Calculated properties

| crystal | symmetry | case | functional | remark | result | experimental value |
|---|---|---|---|---|---|---|
| D03 Fe3Ga | Fm-3m | spins ferromagnetic | LDA (VWN) | - | density of electronic states g(E) within roughly 0.4 eV on either side of the Fermi level 1.020 states/eV per atom; near-EF spin polarization -19.50 %; maximum site-projected spin moment 2.346 Bohr magnetons | Fe3Ga (Fm-3m): ordered moment 1.5 μB (for Fe, 298 K, site A) |
| CaF2-type platinum dialuminide | - | - | PET-OMat-S (machine-learned potential) | - | average volume per atom 17.6 A^3/atom | volume 17.20 Å³/atom (diffraction) |
| GaP | R-3m | +0.5% biaxial strain in the (11-20) plane | GFN1-xTB (tight binding) | - | E_strained − E_unstrained 0.497 meV/atom; mean biaxial stress (tension positive) 0.661 GPa | - |
| Li3AlH6 | R-3 | +1% uniaxial strain along [0001] | PET-OMAD-S (machine-learned potential) | - | average volume per atom 8.6 A^3/atom | unstrained Li3AlH6 (R-3): volume 8.94 Å³/atom (diffraction) |
| monoclinic HfO2 | P21/c | -1% uniaxial strain along [010] | DFT-PBE | - | unit cell dimension a 5.184 Å; unit-cell edge length b 5.156 Å; c 5.370 Å; calculated density 9.884 g/cc; average nearest-neighbor distance 2.083 Å; shortest center-to-vertex distance in the O coordination polyhedron 2.048 Å | HfO2 (P21/c): a = 5.117, b = 5.175, c = 5.291 Å (on the paper's own axes); unstrained HfO2 (monoclinic, baddeleyite type, P21/c): density 10.108 g/cm³ (298 K, X-ray density) |
| SnGe | P63mc | +2.4% uniaxial strain along [0001] | DFT (r2SCAN) | - | density of electronic states g(E) within roughly 0.2 eV on either side of the Fermi level 0.024 states/eV per atom; E_strained − E_unstrained 5.907 meV/atom; uniaxial stress (+ tensile, − compressive) 2.735 GPa | - |
| AgCu₂Ga | #123 | +3% biaxial (001) strain at constant perpendicular cell length | DFT (LDA) | - | density of electronic states g(E) within roughly 0.2 eV on either side of the Fermi level 0.295 states/eV per atom; average vF 10.26 10⁵ m/s | - |
| Cd₄ZnTe₅ | #44 | - | optB88-vdW | - | me* 0.05 m_e | - |
| Sn₂GeSi | #24 | - | PET-OMat-S (machine-learned potential) | - | min. optical phonon freq. at Γ (imag. as negative) 53.93 cm⁻¹ | - |
| TiHfCN | R-3m | +2% uniaxial strain along [11-20] | DFT (r2SCAN) | - | density of electronic states g(E) within roughly 0.2 eV on either side of the Fermi level 0.318 states/eV per atom; E_strained − E_unstrained 5.962 meV/atom; uniaxial stress (+ tensile, − compressive) 8.712 GPa | - |
| TiNbRu2 | Fm-3m | - | DFT-PBEsol | without LO-TO splitting | highest-frequency Γ mode without LO–TO splitting 216 cm⁻¹ | - |
| 2H-tungsten(IV) selenide | - | - | DFT (LDA) | - | me* 0.48 m_e | - |
| HfTiSi₂C₄ | #156 | +1.5% (0001) biaxial strain | DFT-PBE | - | average volume per atom 12.9 A^3/atom | - |
| SnGeSi₂O₈ | #5 | -0.8% uniaxial strain parallel to [100] | DFT (r2SCAN) | - | me* 0.59 m_e | - |
| Mg₃FeB₈ | #65 | +1% (001) biaxial strain | DFT-PBE | - | longest B–X distance (X = first-shell neighbor) 1.805 Å; ε⊥ (normal to the (001) plane) -0.226 % | - |
| SnGe₉Si₆ | #156 | +1% [0001] uniaxial strain, lateral dimensions fixed | GFN1-xTB (tight binding) | doubtful: the gap is so narrow that the bands may be crossed or inverted | calculated direct gap Eg,dir 0.174 eV | - |
| ScBN2 | P-6m2 | - | rev-vdW-DF2 | doubtful | density of electronic states g(E) within roughly 0.2 eV on either side of the Fermi level 0.229 states/eV per atom | - |
| Li₂InSn | #225 | pressurized to 4 GPa | DFT-PBEsol | - | unit cell dimension a 6.542 Å; calculated density 5.869 g/cc; average nearest-neighbor distance 2.833 Å; shortest center-to-vertex distance in the Li coordination polyhedron 2.833 Å; longest Li–X distance (X = first-shell neighbor) 2.833 Å; volume change -8.078 % | - |
| hafnium monosilicide | #62 | lattice fixed to that of TiSi | DFT (r2SCAN) | - | density of electronic states g(E) within roughly 0.4 eV on either side of the Fermi level 0.204 states/eV per atom | - |
| CdZnTe₂ | #25 | +0.5% (001) biaxial strain | DFT-PBE | - | longest Te–X distance (X = first-shell neighbor) 2.851 Å; ε⊥ (normal to the (001) plane) -0.589 % | - |
| Ge2SSe | R-3m | - | MACE-MPA-0 (machine-learned potential) | - | average volume per atom 21.4 A^3/atom | - |
| WVN₂ | #51 | - | DFT (r2SCAN) | - | density of electronic states g(E) within roughly 0.2 eV on either side of the Fermi level 0.484 states/eV per atom | - |
| Pr₂TiAlO₆ | #148 | - | SevenNet-0 (machine-learned potential) | - | average volume per atom 11.7 A^3/atom | - |
| MnHfO₃ | #62 | - | PBE+U | - | unit cell dimension a 5.598 Å; unit-cell edge length b 7.903 Å; c 5.413 Å | - |